Relaxed structures from a DFT study of Ag on Nb's site in Nb2O5 (C2/c)

They can include metastable forms and reference structures, such as a clean host or a free molecule. Learned potentials proposed many of the starting structures, and made any amorphous part.

A periodic cell (AgNb19O50, charge -4), relaxed in r2SCAN with forces of up to 0.35 eV/Å left:
70
Lattice="6.3972 -7.3394 0.0298 -7.8231 -2.4465 5.3619 -4.9713 -7.3394 -5.4214" pbc="T T T"
Nb -0.628 -13.527 -4.077
O -5.55 -7.164 -4.094
Nb -3.546 -11.107 -4.035
Ag -3.582 -6.176 -4.011
O -1.769 -15.045 -3.361
O -1.708 -10.164 -3.436
O 2.046 -11.721 -2.924
O -4.23 -9.494 -2.905
O -0.636 -12.542 -2.473
O -7.076 -10.04 -2.54
O -0.725 -7.612 -2.499
O -3.2 -11.828 -2.073
O 3.172 -9.374 -1.988
O -3.226 -6.994 -1.814
O -6.047 -12.566 -1.42
Nb -1.453 -11.066 -1.398
Nb 2.092 -10.952 -1.35
Nb -7.814 -8.496 -1.392
Nb -4.231 -8.535 -1.352
Nb -4.358 -13.576 -1.294
O 0.312 -10.207 -1.335
O -6.032 -7.795 -1.323
Nb -1.467 -6.071 -1.341
Nb 2.133 -6.052 -1.342
O 0.36 -5.36 -1.303
O -8.793 -11.919 -0.805
O -2.436 -14.302 -0.678
O -2.437 -9.43 -0.679
O 3.934 -6.963 -0.694
O -2.462 -4.515 -0.69
O -5.1 -15.007 -0.584
O -4.952 -10.069 -0.175
O 1.444 -7.662 -0.239
O -4.967 -5.166 -0.205
O 1.435 -2.752 -0.166
O -7.784 -9.489 0.137
O -7.785 -14.407 0.156
O -1.396 -11.923 0.203
O -1.382 -7.052 0.216
O -1.425 -2.195 0.157
O -10.228 -10.302 0.524
O -3.967 -12.623 0.668
O -3.95 -7.698 0.727
O 2.414 -5.271 0.661
O -3.933 -2.769 0.733
O -6.763 -11.756 1.255
Nb -8.609 -11.016 1.302
Nb -2.129 -8.636 1.308
O -6.748 -6.877 1.324
Nb -8.57 -6.165 1.326
Nb -4.988 -6.142 1.35
O -0.384 -4.407 1.32
Nb -2.184 -3.692 1.35
Nb -5.008 -11.077 1.352
O -0.341 -9.33 1.395
Nb 1.429 -8.513 1.379
O -3.162 -10.141 1.998
O -3.138 -5.263 1.986
O -9.4 -7.64 2.089
O 0.749 -6.946 2.381
O -5.703 -9.504 2.477
O -5.641 -4.642 2.519
O -2.142 -7.613 2.838
O -8.524 -5.113 2.838
O -4.649 -6.988 3.368
O -4.651 -2.081 3.377
Nb -2.852 -10.959 4.044
O -1.068 -10.244 4.013
Nb -2.783 -6.081 4.031
Nb -5.68 -3.605 4.089

A periodic cell (AgNb19O50, charge -2), relaxed in r2SCAN with forces of up to 0.40 eV/Å left:
70
Lattice="6.3972 -7.3394 0.0298 -7.8231 -2.4465 5.3619 -4.9713 -7.3394 -5.4214" pbc="T T T"
Nb -0.646 -13.547 -4.066
Nb -3.556 -11.103 -4.054
O -5.554 -7.151 -4.064
Ag -3.467 -6.164 -3.929
O -1.813 -15.045 -3.359
O -1.77 -10.149 -3.406
O 2.138 -11.918 -2.923
O -4.296 -9.539 -2.878
O -7.104 -10.038 -2.554
O -0.673 -12.531 -2.482
O -0.71 -7.607 -2.496
O -3.247 -11.914 -2.001
O 3.157 -9.411 -1.992
O -3.226 -6.961 -2.049
O -6.056 -12.658 -1.353
Nb -1.467 -11.061 -1.399
Nb 2.101 -10.959 -1.373
O 0.332 -10.243 -1.399
Nb -7.821 -8.502 -1.376
Nb -4.236 -8.534 -1.376
Nb -4.326 -13.565 -1.266
O -6.033 -7.809 -1.326
Nb 2.153 -6.061 -1.339
Nb -1.399 -6.025 -1.339
O 0.382 -5.323 -1.256
O -2.411 -14.291 -0.658
O -8.859 -11.887 -0.724
O -2.465 -9.422 -0.708
O 3.907 -6.969 -0.679
O -2.467 -4.531 -0.692
O -4.977 -15.024 -0.264
O -4.98 -10.058 -0.195
O 1.407 -7.638 -0.199
O -4.975 -5.156 -0.22
O 1.396 -2.729 -0.148
O -7.812 -9.505 0.149
O -7.809 -14.42 0.151
O -1.373 -11.878 0.215
O -1.443 -7.071 0.171
O -1.446 -2.194 0.161
O -10.316 -10.192 0.607
O -3.946 -12.593 0.706
O -3.95 -7.675 0.668
O 2.397 -5.265 0.681
O -3.969 -2.809 0.658
O -6.781 -11.761 1.296
Nb -5.005 -11.053 1.334
Nb -8.599 -11.022 1.327
Nb -2.139 -8.618 1.326
O -6.722 -6.85 1.329
Nb -8.523 -6.112 1.331
Nb -4.963 -6.129 1.328
O -0.397 -4.442 1.347
Nb -2.166 -3.698 1.344
O -0.362 -9.325 1.376
Nb 1.433 -8.568 1.364
O -3.198 -10.119 2.003
O -3.165 -5.241 2.014
O -9.296 -7.604 2.122
O -5.722 -9.509 2.49
O 0.668 -7.062 2.516
O -5.672 -4.614 2.532
O -2.146 -7.594 2.85
O -8.497 -5.066 2.851
O -4.656 -6.982 3.365
O -4.657 -2.095 3.383
Nb -2.85 -10.954 4.048
O -1.085 -10.195 4.047
Nb -2.843 -6.064 4.051
Nb -5.709 -3.591 4.069

A periodic cell (AgNb19O50, charge -2, atomic moments summing to 1.9 μB), relaxed in r2SCAN with forces of up to 0.24 eV/Å left:
70
Lattice="6.3972 -7.3394 0.0298 -7.8231 -2.4465 5.3619 -4.9713 -7.3394 -5.4214" pbc="T T T"
Nb -0.625 -13.526 -4.071
Nb -3.537 -11.097 -4.056
O -5.379 -7.006 -4.111
Ag -3.489 -6.142 -3.926
O -1.729 -15.047 -3.405
O -1.743 -10.15 -3.412
O 2.062 -11.866 -2.884
O -4.263 -9.518 -2.897
O -7.091 -10.05 -2.557
O -0.666 -12.519 -2.517
O -0.723 -7.597 -2.515
O -3.227 -11.879 -2.029
O 3.158 -9.401 -1.994
O -3.229 -6.981 -1.92
O -6.053 -12.612 -1.406
Nb -1.482 -11.043 -1.39
O 0.314 -10.228 -1.357
Nb -7.817 -8.509 -1.39
Nb -4.247 -8.541 -1.365
O -6.032 -7.79 -1.359
Nb -4.34 -13.554 -1.297
Nb 2.088 -10.94 -1.338
Nb 2.152 -6.061 -1.342
Nb -1.429 -6.05 -1.331
O 0.366 -5.339 -1.326
O -8.829 -11.888 -0.759
O -2.413 -14.302 -0.693
O -2.448 -9.431 -0.691
O 3.943 -6.973 -0.685
O -2.459 -4.519 -0.7
O -5.007 -14.994 -0.367
O -4.976 -10.061 -0.19
O 1.431 -7.641 -0.22
O -4.98 -5.156 -0.199
O 1.419 -2.743 -0.163
O -7.801 -14.404 0.139
O -7.791 -9.494 0.14
O -1.406 -11.936 0.201
O -1.412 -7.058 0.19
O -1.424 -2.174 0.17
O -10.287 -10.238 0.567
O -3.956 -12.603 0.679
O -3.948 -7.69 0.694
O 2.439 -5.263 0.675
O -3.946 -2.796 0.681
O -6.772 -11.767 1.282
Nb -5.004 -11.069 1.333
Nb -8.599 -11.021 1.31
Nb -2.139 -8.628 1.33
O -6.751 -6.884 1.327
Nb -8.543 -6.151 1.307
Nb -4.976 -6.144 1.338
O -0.374 -4.437 1.322
Nb -2.155 -3.708 1.339
O -0.347 -9.321 1.362
Nb 1.437 -8.554 1.362
O -3.168 -10.146 1.995
O -9.476 -7.669 2.022
O -3.156 -5.254 1.991
O 0.732 -7.018 2.45
O -5.692 -9.507 2.486
O -5.664 -4.636 2.526
O -2.127 -7.606 2.849
O -8.529 -5.151 2.842
O -4.647 -6.986 3.361
O -4.651 -2.084 3.362
Nb -2.859 -10.97 4.033
O -1.079 -10.234 4.002
Nb -2.828 -6.06 4.031
Nb -5.694 -3.597 4.061

A periodic cell (AgNb19O50), relaxed in r2SCAN with forces of up to 0.17 eV/Å left:
70
Lattice="6.3972 -7.3394 0.0298 -7.8231 -2.4465 5.3619 -4.9713 -7.3394 -5.4214" pbc="T T T"
Nb -0.603 -13.519 -4.061
Nb -3.527 -11.096 -4.066
O -5.253 -6.923 -4.117
Ag -3.449 -6.102 -3.896
O -1.704 -15.038 -3.426
O -1.752 -10.148 -3.385
O 2.109 -11.918 -2.919
O -4.274 -9.538 -2.889
O -7.094 -10.058 -2.566
O -0.679 -12.51 -2.533
O -0.73 -7.598 -2.507
O -3.233 -11.928 -2
O 3.148 -9.419 -1.996
O -3.25 -6.941 -2.027
O -6.056 -12.656 -1.382
Nb -1.478 -11.004 -1.384
O 0.331 -10.264 -1.363
Nb -4.273 -8.551 -1.371
Nb -7.831 -8.523 -1.391
O -6.039 -7.795 -1.392
Nb -4.315 -13.526 -1.282
Nb 2.115 -10.955 -1.334
Nb 2.168 -6.061 -1.334
Nb -1.397 -6.05 -1.326
O 0.373 -5.324 -1.339
O -2.414 -14.313 -0.69
O -8.867 -11.858 -0.714
O -2.452 -9.424 -0.71
O 3.96 -6.97 -0.674
O -2.459 -4.529 -0.716
O -4.991 -15.038 -0.276
O -4.985 -10.063 -0.206
O 1.424 -7.612 -0.192
O -4.988 -5.169 -0.213
O 1.424 -2.725 -0.154
O -7.806 -14.393 0.143
O -7.808 -9.499 0.146
O -1.425 -11.934 0.205
O -1.43 -7.06 0.179
O -1.423 -2.166 0.176
O -10.361 -10.16 0.627
O -3.954 -2.816 0.63
O -3.969 -12.611 0.69
O -3.943 -7.683 0.655
O 2.476 -5.26 0.694
O -6.784 -11.757 1.313
Nb -5 -11.059 1.328
Nb -8.587 -11.02 1.316
O -0.351 -9.306 1.34
Nb -2.149 -8.617 1.347
O -6.75 -6.889 1.327
Nb -8.516 -6.128 1.28
Nb -4.967 -6.144 1.33
O -0.362 -4.454 1.32
Nb -2.133 -3.714 1.334
Nb 1.438 -8.573 1.355
O -3.176 -10.152 1.984
O -9.525 -7.709 1.969
O -3.173 -5.242 1.995
O -5.68 -9.509 2.498
O 0.717 -7.084 2.526
O -5.687 -4.621 2.516
O -8.545 -5.181 2.843
O -2.142 -7.598 2.859
O -4.641 -2.097 3.349
O -4.651 -6.974 3.361
Nb -2.866 -10.976 4.029
O -1.093 -10.235 3.983
Nb -2.857 -6.047 4.041
Nb -5.711 -3.594 4.038

A periodic cell (AgNb19O50, atomic moments summing to 1.8 μB), relaxed in r2SCAN with forces of up to 0.20 eV/Å left:
70
Lattice="6.3972 -7.3394 0.0298 -7.8231 -2.4465 5.3619 -4.9713 -7.3394 -5.4214" pbc="T T T"
Nb -3.517 -11.042 -4.099
O -5.277 -6.915 -4.123
Nb -0.618 -13.526 -4.049
Ag -3.467 -6.121 -3.894
O -1.717 -15.037 -3.409
O -1.735 -10.138 -3.389
O 2.105 -11.933 -2.9
O -4.249 -9.504 -2.899
O -0.684 -12.49 -2.53
O -7.105 -10.065 -2.54
O -0.726 -7.605 -2.496
O -3.21 -11.841 -2.046
O 3.157 -9.431 -1.997
O -3.222 -6.99 -1.856
Nb -4.249 -13.346 -1.432
O -6.05 -12.702 -1.369
Nb -1.405 -10.951 -1.376
Nb -7.812 -8.535 -1.408
Nb -4.265 -8.54 -1.356
O -6.055 -7.774 -1.384
Nb 2.144 -10.982 -1.329
O 0.373 -10.227 -1.326
Nb -1.419 -6.09 -1.294
Nb 2.14 -6.069 -1.327
O 0.361 -5.338 -1.338
O -2.566 -14.372 -0.697
O -8.86 -11.862 -0.728
O -2.443 -9.431 -0.689
O 3.956 -6.972 -0.663
O -2.444 -4.526 -0.689
O -4.866 -15.128 -0.474
O -4.983 -10.071 -0.199
O 1.433 -7.619 -0.197
O -4.976 -5.176 -0.203
O 1.416 -2.712 -0.199
O -1.456 -11.983 0.145
O -7.809 -9.487 0.142
O -7.782 -14.4 0.157
O -1.401 -7.053 0.241
O -1.422 -2.172 0.184
O -10.349 -10.177 0.606
O -4 -12.632 0.656
O -3.952 -7.706 0.714
O 2.477 -5.233 0.69
O -3.942 -2.811 0.652
O -6.792 -11.75 1.304
Nb -5.011 -11.069 1.333
Nb -8.596 -10.996 1.309
Nb 1.43 -8.592 1.349
O -6.778 -6.881 1.298
Nb -4.992 -6.155 1.342
Nb -8.564 -6.147 1.288
Nb -2.135 -3.729 1.343
O -0.352 -9.316 1.35
Nb -2.16 -8.621 1.373
O -0.348 -4.429 1.357
O -3.177 -10.167 1.992
O -9.545 -7.72 1.987
O -3.159 -5.252 1.994
O -5.683 -9.511 2.502
O 0.724 -7.011 2.456
O -5.681 -4.625 2.512
O -8.552 -5.184 2.83
O -2.139 -7.622 2.897
O -4.652 -2.084 3.322
O -4.655 -6.973 3.373
Nb -2.881 -10.977 4.041
O -1.102 -10.241 3.977
Nb -5.716 -3.572 4.026
Nb -2.887 -6.068 4.054

A periodic cell (AgNb19O50, charge +2), relaxed in r2SCAN with forces of up to 0.45 eV/Å left:
70
Lattice="6.3972 -7.3394 0.0298 -7.8231 -2.4465 5.3619 -4.9713 -7.3394 -5.4214" pbc="T T T"
O 1.254 -14.011 -4.658
Nb -0.873 -13.359 -4.078
Nb -3.571 -10.91 -4.077
Ag -3.387 -6.22 -3.74
O -1.688 -15.005 -3.414
O -1.711 -10.139 -3.363
O 2.128 -12.025 -2.856
O -4.238 -9.409 -2.927
O -0.677 -12.518 -2.489
O -7.093 -10.051 -2.518
O -0.678 -7.612 -2.464
O -3.216 -11.805 -2.074
O 3.167 -9.447 -2.024
O -3.165 -6.98 -1.871
Nb -4.146 -13.279 -1.418
Nb -1.359 -10.889 -1.351
Nb -7.812 -8.532 -1.388
O -6.024 -7.756 -1.429
Nb 2.185 -6.099 -1.395
O -5.996 -12.787 -1.297
Nb 2.195 -11.007 -1.304
O 0.423 -10.233 -1.323
Nb -4.283 -8.553 -1.288
O 0.417 -5.319 -1.308
Nb -1.333 -6.073 -1.245
O -2.613 -14.407 -0.657
O -8.848 -11.813 -0.73
O -2.413 -9.415 -0.689
O 3.967 -6.961 -0.691
O -2.409 -4.522 -0.668
O -4.951 -10.119 -0.246
O 1.452 -7.593 -0.184
O -4.955 -5.179 -0.194
O 1.425 -2.687 -0.229
O -5.771 -15.613 -0.049
O -1.49 -11.983 0.133
O -7.921 -14.289 0.191
O -7.777 -9.472 0.162
O -1.391 -2.142 0.195
O -1.384 -7.055 0.277
O -4.026 -12.717 0.658
O -10.322 -10.178 0.663
O -3.927 -7.713 0.684
O 2.425 -5.226 0.747
O -3.92 -2.799 0.657
O -6.759 -11.775 1.31
Nb -4.978 -11.107 1.322
Nb -8.541 -10.999 1.34
O -0.332 -9.33 1.325
O -6.748 -6.893 1.285
Nb -8.524 -6.16 1.28
Nb -4.964 -6.16 1.346
Nb -2.131 -8.623 1.403
Nb 1.432 -8.578 1.35
O -0.333 -4.4 1.387
Nb -2.134 -3.695 1.357
O -3.184 -10.178 1.961
O -3.133 -5.244 2.007
O -9.49 -7.745 2.051
O -5.696 -9.519 2.438
O -5.651 -4.609 2.473
O 0.723 -7.089 2.576
O -8.558 -5.214 2.827
O -2.142 -7.64 2.935
O -4.631 -2.061 3.346
O -4.645 -6.97 3.367
O -1.09 -10.314 3.857
Nb -2.872 -10.997 4.021
Nb -2.858 -6.025 4.042
Nb -5.678 -3.579 3.982

A periodic cell (AgNb19O50, charge +2, atomic moments summing to 1.8 μB), relaxed in r2SCAN with forces of up to 0.30 eV/Å left:
70
Lattice="6.3972 -7.3394 0.0298 -7.8231 -2.4465 5.3619 -4.9713 -7.3394 -5.4214" pbc="T T T"
O 1.246 -14.02 -4.534
Nb -1.028 -13.35 -4.078
Nb -3.633 -10.819 -4.04
Ag -3.258 -6.124 -3.853
O -1.701 -15.031 -3.395
O -1.717 -10.144 -3.385
O 2.225 -11.962 -2.917
O -4.255 -9.341 -2.946
O -0.687 -12.533 -2.492
O -7.09 -10.062 -2.509
O -0.719 -7.632 -2.457
O -3.229 -11.776 -2.093
O 3.179 -9.439 -2.001
O -3.18 -6.984 -1.738
Nb -4.115 -13.274 -1.423
Nb -1.348 -10.876 -1.376
Nb -7.796 -8.536 -1.377
O -6.029 -7.736 -1.404
Nb 2.164 -6.104 -1.416
O -5.977 -12.859 -1.259
Nb 2.209 -11.028 -1.339
O 0.435 -10.244 -1.344
Nb -4.26 -8.471 -1.272
O 0.407 -5.335 -1.321
Nb -1.349 -6.102 -1.22
O -8.83 -11.83 -0.75
O -2.597 -14.406 -0.657
O -2.402 -9.42 -0.688
O 3.969 -6.953 -0.672
O -2.391 -4.521 -0.671
O -6.18 -15.778 -0.193
O -4.937 -10.123 -0.245
O 1.464 -7.597 -0.173
O -4.916 -5.205 -0.215
O 1.435 -2.682 -0.24
O -1.47 -11.97 0.113
O -7.925 -14.319 0.19
O -7.752 -9.47 0.173
O -1.383 -2.123 0.214
O -1.354 -7.052 0.328
O -10.278 -10.146 0.599
O -4.001 -12.716 0.653
O -3.93 -7.743 0.736
O -3.918 -2.805 0.662
O 2.346 -5.206 0.76
O -6.763 -11.774 1.293
Nb -4.974 -11.105 1.298
Nb -8.545 -10.999 1.328
O -0.331 -9.366 1.335
Nb 1.423 -8.603 1.35
O -6.722 -6.889 1.282
Nb -4.944 -6.158 1.345
Nb -8.484 -6.123 1.282
Nb -2.127 -8.639 1.404
O -0.349 -4.405 1.393
Nb -2.145 -3.69 1.355
O -3.184 -10.186 1.971
O -9.396 -7.722 2.047
O -3.121 -5.256 2.019
O -5.706 -9.525 2.425
O -5.643 -4.6 2.443
O 0.741 -7.085 2.576
O -8.524 -5.192 2.84
O -2.144 -7.659 2.938
O -4.63 -2.061 3.348
O -4.649 -6.976 3.376
O -1.078 -10.307 3.9
Nb -2.891 -11.004 4.024
Nb -2.851 -6.04 4.038
Nb -5.658 -3.597 3.969

A periodic cell (AgNb19O50, charge +4, atomic moments summing to 1.7 μB), relaxed in r2SCAN with forces of up to 0.54 eV/Å left:
70
Lattice="6.3972 -7.3394 0.0298 -7.8231 -2.4465 5.3619 -4.9713 -7.3394 -5.4214" pbc="T T T"
Nb -3.419 -11.014 -4.154
O -5.32 -7.014 -4.227
Nb -0.679 -13.669 -4.015
Ag -3.508 -6.243 -3.931
O -1.675 -10.182 -3.41
O -1.755 -15.114 -3.339
O 1.788 -12.046 -3.283
O -4.166 -9.481 -2.994
O -0.724 -12.571 -2.54
O -7.073 -10.099 -2.519
O -0.73 -7.635 -2.482
O -3.198 -11.828 -2.103
O 3.196 -9.488 -2.018
O -3.236 -7 -1.801
Nb -4.144 -13.229 -1.361
Nb -1.339 -10.991 -1.35
O 0.452 -10.292 -1.418
Nb -4.226 -8.587 -1.403
Nb -7.831 -8.55 -1.393
O -6.068 -7.862 -1.38
O -6.04 -12.798 -1.339
Nb -1.413 -6.112 -1.311
Nb 2.166 -6.053 -1.338
O 0.378 -5.352 -1.334
Nb 2.239 -10.816 -1.008
O -8.806 -11.933 -0.754
O -2.652 -14.43 -0.681
O -2.417 -9.487 -0.712
O 4.005 -6.957 -0.672
O -2.42 -4.516 -0.676
O -4.954 -5.247 -0.36
O -4.957 -10.129 -0.255
O 1.454 -2.682 -0.259
O 1.47 -7.569 -0.129
O -1.48 -12.048 0.129
O -7.964 -9.533 0.181
O -1.396 -2.146 0.17
O -7.513 -14.345 0.332
O -1.376 -7.057 0.255
O -10.275 -10.159 0.514
O -4.015 -12.684 0.645
O 2.632 -5.193 0.641
O -3.94 -7.766 0.691
O -3.966 -2.783 0.689
O -6.309 -13.937 0.857
O -6.808 -6.962 1.216
Nb -5.055 -6.246 1.179
Nb -4.916 -10.993 1.348
O -0.36 -9.391 1.283
Nb -2.136 -8.599 1.33
Nb -8.596 -6.208 1.329
Nb -1.932 -3.631 1.304
O -6.697 -11.71 1.372
Nb -8.459 -11.087 1.367
Nb 1.302 -8.474 1.447
O -0.237 -4.455 1.384
O -3.085 -5.239 1.909
O -3.13 -10.193 2.007
O -9.636 -7.724 2.018
O -5.636 -4.689 2.332
O -5.651 -9.506 2.492
O 0.633 -7.092 2.628
O -8.517 -5.194 2.836
O -2.124 -7.695 2.929
O -4.62 -6.971 3.312
O -4.648 -2.145 3.317
Nb -2.873 -5.941 3.672
Nb -5.654 -3.7 3.858
Nb -2.779 -10.917 3.989
O -1.007 -10.239 3.952

A periodic cell (AgNb19O50, charge -3, atomic moments summing to 1 μB), relaxed in r2SCAN with forces of up to 0.42 eV/Å left:
70
Lattice="6.3972 -7.3394 0.0298 -7.8231 -2.4465 5.3619 -4.9713 -7.3394 -5.4214" pbc="T T T"
Nb -0.644 -13.537 -4.066
O -5.561 -7.163 -4.078
Nb -3.55 -11.101 -4.039
Ag -3.529 -6.182 -3.963
O -1.801 -15.042 -3.356
O -1.744 -10.16 -3.416
O 2.08 -11.843 -2.893
O -4.268 -9.519 -2.885
O -0.658 -12.535 -2.475
O -7.096 -10.035 -2.545
O -0.722 -7.609 -2.497
O -3.225 -11.875 -2.027
O 3.161 -9.392 -1.987
O -3.23 -6.978 -1.931
O -6.057 -12.613 -1.39
Nb -1.465 -11.061 -1.391
Nb 2.09 -10.946 -1.357
O 0.315 -10.218 -1.367
Nb -7.819 -8.495 -1.378
Nb -4.232 -8.526 -1.363
Nb -4.346 -13.565 -1.289
O -6.035 -7.798 -1.321
Nb 2.14 -6.06 -1.336
Nb -1.438 -6.045 -1.336
O 0.364 -5.345 -1.271
O -8.826 -11.907 -0.761
O -2.415 -14.287 -0.67
O -2.456 -9.427 -0.688
O 3.913 -6.97 -0.682
O -2.469 -4.523 -0.682
O -5.004 -14.984 -0.372
O -4.973 -10.057 -0.18
O 1.42 -7.652 -0.213
O -4.978 -5.152 -0.198
O 1.406 -2.745 -0.152
O -7.801 -9.496 0.148
O -7.795 -14.42 0.154
O -1.379 -11.896 0.217
O -1.419 -7.063 0.197
O -1.441 -2.198 0.162
O -10.267 -10.266 0.566
O -3.951 -12.594 0.69
O -3.953 -7.685 0.701
O 2.403 -5.269 0.678
O -3.956 -2.791 0.705
O -6.773 -11.765 1.277
Nb -5.01 -11.062 1.342
Nb -8.607 -11.02 1.318
Nb -2.136 -8.626 1.323
O -6.739 -6.862 1.333
Nb -8.549 -6.135 1.329
Nb -4.978 -6.134 1.343
O -0.391 -4.429 1.344
O -0.357 -9.334 1.386
Nb 1.428 -8.551 1.374
Nb -2.171 -3.7 1.353
O -3.186 -10.126 2.009
O -3.155 -5.254 2.005
O -9.35 -7.616 2.112
O -5.721 -9.506 2.488
O 0.693 -7.013 2.452
O -5.659 -4.633 2.54
O -8.511 -5.084 2.846
O -2.137 -7.606 2.852
O -4.653 -6.99 3.371
O -4.661 -2.086 3.387
Nb -2.853 -10.958 4.05
O -1.079 -10.213 4.041
Nb -2.821 -6.074 4.044
Nb -5.697 -3.594 4.087

A periodic cell (AgNb19O50, charge -1, atomic moments summing to 1 μB), relaxed in r2SCAN with forces of up to 0.16 eV/Å left:
70
Lattice="6.3972 -7.3394 0.0298 -7.8231 -2.4465 5.3619 -4.9713 -7.3394 -5.4214" pbc="T T T"
Nb -0.617 -13.527 -4.061
Nb -3.535 -11.107 -4.062
O -5.316 -6.955 -4.113
Ag -3.467 -6.112 -3.906
O -1.72 -15.043 -3.41
O -1.756 -10.162 -3.394
O 2.058 -11.829 -2.893
O -4.278 -9.534 -2.893
O -7.088 -10.061 -2.558
O -0.682 -12.515 -2.521
O -0.731 -7.596 -2.519
O -3.247 -11.924 -2.002
O 3.157 -9.389 -1.993
O -3.26 -6.937 -2.047
O -6.045 -12.659 -1.382
Nb -1.478 -11.022 -1.387
Nb -7.828 -8.527 -1.387
Nb -4.268 -8.544 -1.376
O -6.038 -7.793 -1.385
Nb -4.317 -13.543 -1.269
Nb 2.097 -10.924 -1.33
O 0.306 -10.23 -1.347
Nb 2.161 -6.063 -1.339
Nb -1.411 -6.037 -1.348
O 0.368 -5.327 -1.334
O -2.409 -14.314 -0.682
O -8.835 -11.889 -0.745
O -2.455 -9.423 -0.719
O 3.951 -6.969 -0.678
O -2.464 -4.519 -0.713
O -4.992 -15.031 -0.26
O -4.979 -10.057 -0.203
O 1.424 -7.619 -0.198
O -4.987 -5.15 -0.205
O 1.418 -2.75 -0.161
O -7.807 -14.405 0.143
O -7.79 -9.502 0.146
O -1.415 -11.933 0.205
O -1.435 -7.06 0.155
O -1.422 -2.167 0.174
O -10.293 -10.237 0.576
O -3.942 -7.678 0.65
O -3.955 -12.603 0.693
O 2.455 -5.269 0.688
O -3.947 -2.795 0.678
O -6.772 -11.762 1.289
Nb -5.003 -11.063 1.328
Nb -8.598 -11.032 1.312
O -0.352 -9.311 1.346
Nb -2.145 -8.62 1.326
O -6.742 -6.888 1.33
Nb -8.515 -6.134 1.3
Nb -4.966 -6.135 1.33
O -0.37 -4.454 1.324
Nb -2.143 -3.711 1.337
Nb 1.437 -8.565 1.362
O -3.169 -10.142 1.983
O -9.498 -7.677 1.989
O -3.157 -5.253 1.988
O -5.688 -9.506 2.491
O 0.716 -7.071 2.521
O -5.668 -4.635 2.522
O -2.129 -7.605 2.843
O -8.53 -5.161 2.849
O -4.643 -6.988 3.358
O -4.644 -2.094 3.362
Nb -2.86 -10.969 4.033
O -1.079 -10.234 3.996
Nb -2.841 -6.066 4.036
Nb -5.7 -3.603 4.057

A periodic cell (AgNb19O50, charge -1, atomic moments summing to 2.7 μB), relaxed in r2SCAN with forces of up to 0.17 eV/Å left:
70
Lattice="6.3972 -7.3394 0.0298 -7.8231 -2.4465 5.3619 -4.9713 -7.3394 -5.4214" pbc="T T T"
Nb -3.528 -11.052 -4.099
O -5.389 -6.992 -4.098
Nb -0.639 -13.539 -4.047
Ag -3.492 -6.144 -3.918
O -1.75 -15.044 -3.388
O -1.742 -10.153 -3.402
O 2.067 -11.858 -2.896
O -4.257 -9.506 -2.904
O -0.69 -12.494 -2.511
O -7.102 -10.066 -2.532
O -0.724 -7.606 -2.508
O -3.225 -11.846 -2.037
O 3.169 -9.407 -1.996
O -3.233 -6.978 -1.911
Nb -4.234 -13.369 -1.418
O -6.035 -12.715 -1.358
Nb -1.393 -10.972 -1.381
Nb -7.81 -8.534 -1.399
Nb -4.255 -8.535 -1.367
O -6.051 -7.781 -1.367
Nb 2.141 -10.964 -1.342
O 0.362 -10.199 -1.32
Nb -1.425 -6.07 -1.328
Nb 2.138 -6.07 -1.333
O 0.362 -5.338 -1.322
O -8.833 -11.896 -0.758
O -2.548 -14.367 -0.683
O -2.448 -9.428 -0.704
O 3.938 -6.97 -0.667
O -2.45 -4.518 -0.689
O -4.909 -15.085 -0.403
O -4.977 -10.064 -0.199
O 1.429 -7.629 -0.202
O -4.974 -5.162 -0.207
O 1.405 -2.739 -0.21
O -7.796 -9.495 0.143
O -7.78 -14.422 0.157
O -1.431 -11.966 0.151
O -1.412 -7.057 0.203
O -1.426 -2.176 0.178
O -10.294 -10.248 0.56
O -3.972 -12.61 0.669
O -3.951 -7.696 0.696
O 2.446 -5.241 0.681
O -3.94 -2.798 0.688
O -6.779 -11.759 1.283
Nb -5.01 -11.067 1.332
Nb -8.601 -11.013 1.304
Nb -2.156 -8.622 1.343
O -6.764 -6.872 1.301
Nb -8.561 -6.142 1.317
Nb -4.989 -6.143 1.334
Nb -2.146 -3.724 1.346
O -0.355 -9.323 1.357
Nb 1.429 -8.587 1.353
O -0.36 -4.429 1.359
O -3.175 -10.148 1.995
O -9.481 -7.67 2.031
O -3.145 -5.261 1.989
O -5.697 -9.511 2.494
O 0.717 -7.009 2.456
O -5.659 -4.632 2.514
O -8.524 -5.142 2.843
O -2.129 -7.622 2.872
O -4.66 -2.079 3.344
O -4.648 -6.989 3.366
Nb -2.867 -10.963 4.048
O -1.086 -10.228 4.001
Nb -2.868 -6.092 4.049
Nb -5.704 -3.579 4.045
